DFT results

WC gives CSe2 (Cmce) a theoretical band gap of 1.93 eV.

BEEF-vdW gives InGa6N4Sb3 (Cm) a density of states within about 0.4 eV of the Fermi level of 0.236 states/eV per atom.

PBEsol predicts that NbLiS3 (R-3) has an elastic constant C13 of 22.46 GPa, an elastic constant C33 of 59.81 GPa, an elastic constant C44 of 21.45 GPa, a Poisson's ratio (Hill average) of 0.253, a longitudinal speed of sound in a polycrystal of 4.632 km/s and a transverse speed of sound in a polycrystal of 2.664 km/s.

HSE06 predicts that Y4Sb3Te (Pmm2) (remark: doubtful: it includes the strain energy of another functional's geometry) has a formation energy of -1.42 eV per atom.

optB88-vdW gives filled beta-cristobalite-type TaCsN2 (remark: doubtful) a hole mass (harmonic mean over directions) of 0.454 m_e.

PBEsol predicts that FeCo (Pnma) has a volume of 10.9 Å³ per atom. As measured, FeCo (Pm-3m) has a volume of 11.66 Å³/atom (diffraction).

PET-OMat-S (machine-learned potential) gives Zr3SiP (Cmcm) a shear modulus (Hill average) of 36.76 GPa, a Young's modulus (Hill average) of 99.22 GPa, a Poisson's ratio (Hill average) of 0.350, a longitudinal speed of sound in a polycrystal of 5.345 km/s, a transverse speed of sound in a polycrystal of 2.569 km/s and an elastic Debye temperature of 317.6 K.

MS2 gives ZnFeMnMo (F-43m) (remark: doubtful) a density of states within about 0.2 eV of the Fermi level of 0.530 states/eV per atom, a mean Fermi velocity of 2.380 10⁵ m/s, a spin polarisation near the Fermi level of -9.83 % and a largest spin moment on one atom of 3.107 μB.

MACE-MPA-0 (machine-learned potential) predicts that SiO2 (P6222) (+1.2% uniaxial strain along [0001]) has a volume of 14.0 Å³ per atom. As measured, unstrained SiO2 (P6222) has a volume of 13.23 Å³/atom (diffraction).

vdW-DF2 gives KPH (P1) (-3% uniaxial strain along [100]) a theoretical band gap of 1.63 eV.

LDA gives D03 Fe3Si a net magnetic moment of 1.02 μB per atom. In experiments on it, the net moment is 1.2 μB/atom (roughly).

WC gives OsCoBa2O6 (P4/mmm) (P4/mmm order with 67% unlike pairs) (remark: doubtful: it includes the strain energy of another functional's geometry) an energy relative to the Fm-3m order of 30.74 meV/atom.

r2SCAN predicts that Ti4Zr3HfGe4 (Amm2) (-2.4% biaxial strain in the (010) plane) has a lattice constant a of 5.249 Å, a lattice constant b of 5.467 Å, a lattice constant c of 14.56 Å, a density of 7.425 g/cm³, a mean distance to the nearest neighbour of 2.674 Å and a shortest distance from Hf to its first shell of neighbours of 2.710 Å.

PBEsol+U gives CuSr2F6 (Cmce) (+1% uniaxial strain along [100]) a net magnetic moment of 0.11 μB per atom.

RPA@r²SCAN gives HfPb2O4 (I4/mmm) a formation energy of -2.22 eV per atom.

r2SCAN predicts that AlFe2S2 (I4/mmm) (on the lattice of Fe2TlS2) has a mean distance to the nearest neighbour of 2.400 Å and a mean distance from the Al site to its 20 nearest neighbours of 3.557 Å.

r2SCAN predicts that YSb2O4Cl (P4/mmm) has a formation energy of -2.21 eV per atom.

HSE06 predicts that InCoMn (I4mm) has a density of states within about 0.2 eV of the Fermi level of 0.215 states/eV per atom, a spin polarisation near the Fermi level of 9.88 % and a largest spin moment on one atom of 3.860 μB.

SevenNet-0 (machine-learned potential) gives IrCoTa2Si2 (P-4m2) a bulk modulus of 199 GPa.

AM05 gives Bi2MgN (P6_3/mmc) (remark: doubtful) a density of states within about 0.2 eV of the Fermi level of 0.401 states/eV per atom.

AM05 predicts that Cr8WTaHf2 (P-4m2) has a volume of 13.5 Å³ per atom.

AM05 predicts that SiGe (P-4m2) (+1.5% biaxial strain in the (100) plane) has a median energy of the optical transitions of 3.413 eV, an energy relative to the unstrained cell of 5.338 meV/atom and a mean in-plane stress, positive in tension of 2.635 GPa.

HSE06 predicts that SnHg2GeP4 (I-4) has a mean electron effective mass of 0.05 electron masses.

r²SCAN+D3(BJ) predicts that W4Te7S (Pm) has a lattice constant a of 6.165 Å, a lattice constant b of 3.454 Å, a lattice constant c of 14.17 Å, a density of 9.142 g/cm³, a mean distance to the nearest neighbour of 2.688 Å and a β of the conventional cell of 91.22 °.